formula, space group, system, experimental value, method, remark, result
molybdenum(IV) telluride (MoTe2), No. 186, -, -, PBEsol+DMFT, -, maximum long-time d-shell magnetic moment in the paramagnetic phase 0.126 Bohr magnetons; maximum instantaneous local moment of a d shell 1.834 Bohr magnetons; quasiparticle mass enhancement 1.153
CsAlAsH, No. 156, (0001) plane strained biaxially by +2.4%, -, HSE06, -, relative change in the (0001) interplanar spacing -1.715 %
CdIn2SiO6, No. 146, uniaxial strain ε = +4.5% along [0001], -, rMS-RPBEl, -, effective mass of electrons 0.20 m₀
Y2FeAu, P4/mmm, "+1.5% biaxial strain in the (001) plane, other dimensions held", -, PBEsol, -, DOS within ~0.2 eV of EF 1.117 states/eV per atom; mean Fermi velocity ⟨vF⟩ 3.178 10⁵ m/s; spin polarization near the Fermi level -38.35 %; largest local magnetic moment (spin contribution) 1.805 Bohr magnetons; orbital magnetic moment μL of the most magnetic species 0.063 Bohr magnetons; average in-plane stress (tensile positive) 2.090 GPa
RuCo2CuAl4 intermetallic, No. 139, (001) plane strained biaxially by +1.5%, -, r2SCAN, -, DOS within ~0.2 eV of EF 0.410 states/eV per atom; total energy per atom referenced to zero strain 3.844 meV atom⁻¹; average in-plane stress (tensile positive) 3.095 GPa
lutetium nickel silicide (LuNi2Si3), No. 139, -, -, PET-OMat-S (machine-learned potential), -, bulk modulus 134 GPa
cubic ScPb2TaO6, -, under 12 GPa, -, PBEsol, -, harmonic mean of the directional hole effective masses 0.416 m₀
MnRh3Ga2 intermetallic, No. 164, 90° spin spiral, -, PBEsol, -, net magnetization 0.00 μB/atom
Y4PtAl3 intermetallic, No. 25, (010) plane strained biaxially by -3%, -, MACE-MPA-0 (machine-learned potential), -, mean atomic volume 23.4 Å3/atom
cubic germanium(II) telluride, No. 225, -, GeTe (R3m): formation enthalpy -7.8 kcal/mol (298 K), SCAN, -, heat of formation -0.04 eV/atom
C5H3I2N, No. 42, under 3 GPa, "C5H3I2N (Fmm2) at ambient pressure: volume 16.30 Å³/atom (148 K, diffraction)", PBEsol+D3(BJ), -, mean atomic volume 12.8 Å3/atom
tungsten(IV) sulfide (WS2), No. 187, (0001) plane strained biaxially by +1.5%, "WS2 (P-6m2): optical gap 2.01 eV (film, 1 layer, A exciton absorption peak)", GFN1-xTB (tight binding), doubtful: it relaxed to a cell whose proportions differ from the given one's by over 8%, calculated band gap Eg 1.51 eV
Mn5Ge2, C2/c, -, -, PET-OMat-S (machine-learned potential), -, "Hill shear modulus 48.55 GPa; aggregate Young's modulus Y (VRH) 127.1 GPa; highest zone-center phonon frequency of the computed cell 274.4 cm-1; Poisson's ratio (Hill) 0.309; speed of sound (longitudinal, polycrystalline) 4.729 km/s; transverse acoustic velocity vT in polycrystalline form 2.487 km/s"
HfSn2SiO8, No. 59, -, -, PBEsol, -, heat of formation -2.42 eV/atom
barium lutetium copper telluride (BaLuCuTe3), No. 63, -, -, r2SCAN, -, optical transition energy (median) 4.410 eV
hafnium titanium sulfide (Hf3TiS8), -, "sheet, biaxially strained in plane by +1.5%", -, PBEsol, -, total energy per atom referenced to zero strain 4.862 meV atom⁻¹; average in-plane stress (tensile positive) 1.387 N/m
H3CdSCl3, Pm, -, -, LDA, -, effective mass of electrons 0.23 m₀
HfSn3S7Se, No. 160, (0001) plane strained biaxially by -1.6%, -, TASK, -, effective mass of electrons 0.42 m₀
niobium gallium carbide MAX phase, No. 194, -, -, LDA, -, DOS within ~0.2 eV of EF 0.440 states/eV per atom
Pt4Cu3, R3, -1% uniaxial strain along [1-100], -, r2SCAN, -, mean atomic volume 13.8 Å3/atom
Sr6Ca6SnSi5, P-6, "+1.5% biaxial strain in the (0001) plane, other dimensions held", -, HSE06, -, calculated lowest direct bandgap 0.362 eV
TaCo intermetallic, No. 221, (001) plane strained biaxially by -2%, -, LDA, not the ground state; doubtful, mean atomic volume 13.5 Å3/atom
CaCuAsF, No. 129, uniaxial strain ε = -1% along [100], -, PBEsol, -, mean atomic volume 15.9 Å3/atom
Co5Ir intermetallic, No. 123, -, -, r²SCAN+rVV10, -, DOS within ~0.2 eV of EF 0.852 states/eV per atom; spin polarization near the Fermi level -56.10 %; largest local magnetic moment (spin contribution) 1.982 Bohr magnetons